First-principles data

rock-salt BaS in Fm-3m, -2.4% biaxial strain in the (110) plane; GW (G0W0@PBE); calculated smallest direct gap: 3.362 eV [lab value: unstrained BaS (NaCl structure, Fm-3m): smallest direct gap = 3.94 eV (2 K, at X)]
3R-WS2 in R3m; rev-vdW-DF2; calculated smallest direct gap: 1.876 eV [lab value: smallest direct gap = 2.06 eV (3R, 77 K, A exciton transition energy, exciton binding not added)]
B3 beryllium selenide, uniaxial strain ∥ [110]: +2.4%, transverse dimensions constant; GW (G0W0@PBE); calculated smallest direct gap: 5.528 eV [lab value: unstrained BeSe (zincblende, F-43m): smallest direct gap = 5.5 eV (direct gap at zone centre)]
potassium lanthanum sulfide in R-3m, #166; HSE03; calculated smallest direct gap: 3.567 eV
antifluorite magnesium germanide in Fm-3m, #225, constrained to the Mg2Si lattice; HSE06+D3(BJ); calculated smallest direct gap: 1.876 eV [lab value: unstrained Mg2Ge (Fm-3m): smallest direct gap = 1.64 eV]
AlBP2 in P3m1, #156, [1-100] axis strained uniaxially by +3%; HSE06; calculated smallest direct gap: 1.737 eV
potassium magnesium hydride in Pm-3m, #221, uniaxial strain ∥ [111]: -2.25%, transverse dimensions constant; HSE06; calculated smallest direct gap: 5.963 eV
cadmium cyanamide in R-3m, #166, at a pressure of 10 GPa; HSE06@PBE; calculated smallest direct gap: 3.895 eV
zinc telluride, biaxial ε∥ = -1%, (110) plane; PBE; calculated smallest direct gap: 1.332 eV [lab value: unstrained ZnTe (F-43m): band gap = 2.26 eV]
InAl2N3 in P3m1, #156, +3% biaxial (0001) strain at constant perpendicular cell length; HSE06; calculated smallest direct gap: 2.262 eV
InAl2P2Sb in I-4m2, #119; HSE06@PBE; calculated smallest direct gap: 1.637 eV
rocksalt strontium oxide; PBE; calculated smallest direct gap: 3.397 eV [lab value: smallest direct gap = 5.79 eV (NaCl structure, 2 K, at X)]